Calculations on CoSb3 skutterudite with PBEsol+DMFT yield a maximum long-time d-shell magnetic moment in the paramagnetic phase of 0.000 Bohr magnetons and a largest instantaneous d-shell magnetic moment of 1.318 Bohr magnetons.
Calculations on Al2In2NP3 (space group Cm) with r2SCAN meta-GGA yield a mean In NN distance of 2.231 Å and a mean Al NN distance of 2.193 Å.
In the lab, Te (P3121) shows a band gap of 0.33 eV. Calculations on Te (space group R-3, #148) with rSCAN yield a calculated min. direct gap of 0.916 eV.
Calculations on the Co-Pt compound CoPt8 (space group I4/mmm, #139) ((001) plane strained biaxially by +1.5%) with MEAM (force field) yield a softest optical mode frequency at q = 0 (negative if unstable) of 90.99 cm-1.